DFT results

r2SCAN meta-GGA predicts that Li3Co4MnO8 in P-1 has a calculated smallest direct gap of 0.67 eV.
r2SCAN meta-GGA predicts that MgB$_{2}$C$_{2}$ in P$\bar{3}$m1 has a calculated smallest direct gap of 3.42 eV.
Experimentally, SiO2 (P42/mnm) has an optical gap of 8.75 eV (single crystal, 290 K, optical absorption threshold). DFT (PBE) gives alpha-cristobalite SiO$_{2}$ a calculated smallest direct gap of 5.51 eV.
DFT (PBEsol) gives Ba$_{3}$MnSbF$_{5}$ in P4/nmm a calculated smallest direct gap of 0.61 eV.
HSE06 hybrid DFT predicts that Bi$_{3}$O$_{4}$I in C2/c has a calculated smallest direct gap of 3.47 eV.
PBE0 predicts that PbSbF$_{5}$ in Amm2 has a calculated smallest direct gap of 6.70 eV, a crystallographic density D$_{x}$ of 6.04 g/cm^3 and a ΔE vs. competing phases of 20 meV/atom.
r2SCAN+U+rVV10 gives Cs2CrBr4 in Cmce a calculated smallest direct gap of 1.30 eV.
HSE06 hybrid DFT predicts that Li$_{3}$SbSe$_{4}$ in P$\bar{4}$3m has a calculated smallest direct gap of 2.97 eV, a crystallographic density D$_{x}$ of 2.93 g/cm^3 and a ΔE vs. competing phases of 45 meV/atom.
HSE06 hybrid DFT gives RbPrO$_{2}$ in R$\bar{3}$m (remark: 4f levels left out) a calculated smallest direct gap of 4.77 eV.
HSE06 hybrid DFT gives hexagonal Y(OH)$_{3}$ a calculated smallest direct gap of 5.59 eV.
r2SCAN meta-GGA predicts that Ba$_{2}$Sr$_{5}$I$_{12}$ in P$\bar{3}$m1 has a calculated smallest direct gap of 0.33 eV.
HSE06 hybrid DFT predicts that BiHgO$_{2}$I in P4mm has a calculated smallest direct gap of 2.96 eV.